Simulation summary

[PBE+D3] orthorhombic MgCs2Ge3Se8 (space group P212121, no. 19): calculated energy gap = 1.40 eV [lab value: band gap = 2.04 eV (orthorhombic)]
[OFR2] alpha-manganous sulfide (space group Fm-3m, no. 225): calculated energy gap = 1.00 eV
[B3LYP] aragonite CaCO3 (space group Pnma): calculated energy gap = 6.50 eV
[PBE0] chalcopyrite CGSe: calculated energy gap = 1.98 eV [lab value: band gap = 1.68 eV (chalcopyrite)]
[rev-vdW-DF2] Mn5Si3O12 (space group Ia-3d): calculated energy gap = 0.00 eV
[AM05] La3CuGeSe7 (space group P63): calculated energy gap = 1.20 eV [lab value: band gap = 2.0 eV (hexagonal, approximate value)]
[B3LYP] orthorhombic SmCsGeSe4 (space group P212121, no. 19), r2SCAN+rVV10 optimized structure (remark: 4f levels left out): calculated energy gap = 2.94 eV [lab value: band gap = 2.2 eV]
[DD-RSH-CAM with spin-orbit coupling] rutile tin(IV) oxide, r2SCAN-optimized structure: calculated energy gap = 4.14 eV [lab value: band gap = 3.5 eV (rutile)]